Simulation summary

When ordered ZnSe₀.₅S₀.₅ (space group P4̄m2) is calculated with DFT (LDA), the volume is 19.9 Å³/atom.
We ran DFT-PBEsol on 3C-SiC (space group F-43m) (+0.5% biaxial strain in the (001) plane) and found that its volume is 10.4 Å³/atom. As measured, unstrained SiC (F-43m) has a volume of 10.35 Å³/atom (diffraction).
When Cd5Hg3S4Se4 (space group R3m) is calculated with revPBE+D3(BJ), the volume is 27.1 Å³/atom.
When ordered Al₁.₅Ga₀.₅O₃ (space group R32) is calculated with DFT-PBEsol, the volume is 8.9 Å³/atom.
When ordered Si₀.₅Sn₀.₅ (space group P6₃/mmc) is calculated with revPBE, the volume is 23.3 Å³/atom.
When ordered Al₀.₅In₀.₅N (space group Cm) (+1.5% isotropic strain within the (001) plane) is calculated with PET-MAD-S 1.6 (machine-learned potential), the volume is 13.0 Å³/atom.
We ran WC on PtIn2 (space group Fm-3m) and found that its volume is 21.4 Å³/atom. In experiments on it, the volume is 21.48 Å³/atom (diffraction).
When Mo₂NbTi (space group Imm2) (+2.4% isotropic strain within the (001) plane) is calculated with PET-OMat-S (machine-learned potential), the volume is 16.8 Å³/atom.
We ran DFT-r2SCAN on AlMoTi₂C₂ (space group P6₃mc) (-1% isotropic strain within the (112̄0) plane) and found that its volume is 12.2 Å³/atom.
We ran DFT-PBEsol on Al₂O₃ (aluminium oxide) (space group R3m) and found that its volume is 9.1 Å³/atom. As measured, Al2O3 (R-3c) has a volume of 8.47 Å³/atom (300 K, diffraction).
We ran DFT (LDA) on AsTe (space group Fm3̄m) and found that its volume is 24.4 Å³/atom.
We ran DFT-PBEsol on SrCaNi4As4 (space group C2/m) (+3% uniaxial strain along [100]) and found that its volume is 16.8 Å³/atom.
We ran PBE+D3 on double perovskite BiCuCs₂Cl₆ (space group Fm3̄m) and found that its volume is 29.7 Å³/atom.
We ran Stillinger-Weber (force field) on 4H-zinc(II) sulfide (initial space group P63mc) and found that its volume is 19.7 Å³/atom. In the lab, ZnS (P63mc) shows a volume of 19.81 Å³/atom (4-layer polytype, diffraction).
When NbTaLi₂O₆ (space group R3) (+2.4% isotropic strain within the (0001) plane) is calculated with AM05, the volume is 11.0 Å³/atom.
We ran PET-OMAD-S (machine-learned potential) on InScY₂N₄ (space group Cm) (-1% isotropic strain within the (001) plane) and found that its volume is 12.9 Å³/atom.
When SnTiBa₂O₆ (space group Pmm2) (+2% isotropic strain within the (001) plane) is calculated with CHGNet 0.3.0+D3(BJ) (machine-learned potential), the volume is 14.1 Å³/atom.
When TiSiC₂ (space group P6₃mc) (+1.5% isotropic strain within the (0001) plane) is calculated with DFT-PBE, the volume is 12.0 Å³/atom.
When Si₂CGe (space group P3m1) is calculated with revPBE, the volume is 15.9 Å³/atom.
When ZrNb2N3 (space group Immm) (-1.2% biaxial strain in the (100) plane) is calculated with BLYP, the volume is 11.6 Å³/atom.
We ran DFT-PBE on MoHfN₂ (space group Imm2) and found that its volume is 11.0 Å³/atom.
We ran PBE+D3 on Mg2PI (space group R3m) and found that its volume is 30.1 Å³/atom.
We ran PBE+D4 on Cs (space group Im-3m) and found that its volume is 111.5 Å³/atom. Experimentally, it has a volume of 111.66 Å³/atom (78 K, diffraction).
When ZrTi3O8 (space group Cmmm) is calculated with MACE-MPA-0 (machine-learned potential), the volume is 11.3 Å³/atom.
We ran MACE-MPA-0+D3(BJ) (machine-learned potential) on ordered InSe₀.₅S₀.₅ (space group Pm) (-3% [100] uniaxial strain) and found that its volume is 28.1 Å³/atom.
We ran DFT-PBE on TaWMo2P4 (space group Cm) (+1% biaxial strain in the (100) plane) and found that its volume is 15.1 Å³/atom.
We ran MACE-MPA-0 (machine-learned potential) on NbPb₂ScO₆ (space group Amm2) (-1.5% isotropic strain within the (100) plane) and found that its volume is 14.3 Å³/atom.
We ran DFT-PBEsol on Pb5Sn5S6Te4 (space group Cm) (+1.2% biaxial strain in the (100) plane) and found that its volume is 28.6 Å³/atom.
We ran PET-MAD-S 1.6 (machine-learned potential) on ordered Sc₀.₈In₀.₂N (space group R3̄m) (+1.5% isotropic strain within the (0001) plane) and found that its volume is 11.8 Å³/atom.
We ran rigid-ion Morse (force field) on ZrAl₂BaO₆ (space group P4/mmm) (under 2.5 GPa) and found that its volume is 10.4 Å³/atom.
When V₃NbO₈ (space group C2/m) is calculated with DFT-PBEsol, the volume is 10.2 Å³/atom.
When Zr₂CaBaO₆ (space group P4/mmm) is calculated with DFT-PBEsol, the volume is 14.2 Å³/atom.